Calculated properties

DFT-r2SCAN run on CsLaTe2 in R3m, no. 160 finished: unit cell dimension a = 4.747 Å, c = 27.11 Å, calculated density = 4.962 g cm⁻³, average distance from each atom to its closest neighbor = 3.408 Å, mean Te–neighbor distance (3 nearest neighbors) = 3.264 Å
DFT-PBEsol run on Nb3Pd in Cmmm finished: bulk resistivity at room temperature = 17.9 μΩ cm
DFT-PBEsol run on LaRu2RhB2 in Cmmm finished: polycrystalline P-wave velocity = 6.192 km/s, aggregate shear-wave velocity VS = 3.360 km/s, ΘD (elastic) = 471.4 K
r2SCAN+D3(BJ) run on SiO2 in C222_1, no. 20, +4.5% strain along the [001] axis, no transverse cell relaxation (remark: doubtful: the cell's symmetry or starting geometry may have kept it from a lower structure; without LO-TO splitting) finished: top zone-centre optical mode = 1262 1/cm; vs measured: unstrained SiO2 (rutile (stishovite), P42/mnm): highest zone-centre phonon = 967 cm⁻¹ (Raman scattering)
rVV10 run on Ti3Ru in P4/mmm, no. 123 finished: formation enthalpy = -0.35 eV atom⁻¹
WC run on YLaAl2Si2 in P-3m1 finished: formation enthalpy = -0.66 eV atom⁻¹
DFT-r2SCAN run on Ti6Zn2C in P4/mmm finished: calculated density = 5.251 g cm⁻³, average distance from each atom to its closest neighbor = 2.413 Å, unit cell dimension a = 4.116 Å, c = 8.028 Å, mean bond length between the Zn site and its 12 nearest neighbours = 2.887 Å
MACE-MPA-0 (machine-learned potential) run on In3Ga2As4Sb in R3m, +2% biaxial strain in the (0001) plane, other dimensions held finished: softest optical mode frequency at q = 0 (negative if unstable) = 29.83 1/cm
SevenNet-0 (machine-learned potential) run on La2Ni8AlSi in Immm, no. 71 finished: compression modulus = 126 GPa
r2SCANh run on MgCdTe2 in P-4m2, no. 115 finished: theoretical Eg (direct) = 2.489 eV
vdW-DF-cx run on Sc4IrZn3 in P4/mmm, no. 123 finished: density of states N(E) averaged over approximately EF ± 0.2 eV = 0.691 states/eV per atom
DFT-HSE06 run on CsGaTe2 in P-1, no. 2 finished: theoretical Eg (direct) = 2.608 eV, direction-averaged hole mass mh (harmonic mean) = 0.601 m0
DFT-PBEsol run on C40 VSi2, under biaxial strain of +2% in the (11-20) plane, other dimensions fixed (remark: without LO-TO splitting) finished: top zone-centre optical mode = 395 1/cm
evGW@r2SCAN run on Na2LiO3 in Cm, no. 8 finished: theoretical band gap Eg = 6.11 eV
optB88-vdW run on CsAlSi in P-6m2, no. 187 finished: softest optical mode frequency at q = 0 (negative if unstable) = 73.27 1/cm
DFT (LDA) run on GeSi5C2 in Pmm2, no. 25 (remark: without LO-TO splitting) finished: top zone-centre optical mode = 662 1/cm
DFT-r2SCAN run on In2AlAs2Sb in I-4m2, at 6 GPa finished: V/N = 26.1 Å3/atom
PBEsol+D3(BJ) run on Mg3ZnO4 in C2/m, no. 12, (010) biaxial strain, ε = -1.6% finished: theoretical band gap Eg = 3.37 eV
DFT-PBEsol run on In4P3As in P3m1 (remark: without LO-TO splitting) finished: top zone-centre optical mode = 326 1/cm
DFT-r2SCAN run on Y3LuCo4 in Cm, at 5 GPa (remark: without LO-TO splitting) finished: top zone-centre optical mode = 275 1/cm
DFT-PBEsol run on PdPtNi2Ge2 in P4mm finished: elastic modulus C33 = 335.1 GPa, elastic modulus C44 = 40.48 GPa, isotropically averaged Drude plasma energy = 3.354 eV, ħω_p,ab = 3.510 eV, c-axis Drude plasma frequency = 3.016 eV, orientation-averaged ρλ product = 27.03 10⁻¹⁶ Ω m²
DFT-PBEsol run on Sn2STe in Cm, no. 8 finished: V/N = 27.1 Å3/atom
DFT-PBEsol run on HfNiCuIn in F-43m, no. 216 (remark: without LO-TO splitting) finished: top zone-centre optical mode = 183 1/cm
HISS run on TaPd2 in Immm, no. 71, -0.75% [001] uniaxial strain (remark: doubtful: it relaxed to a cell whose proportions differ from the given one's by over 8%) finished: theoretical band gap Eg = 0.00 eV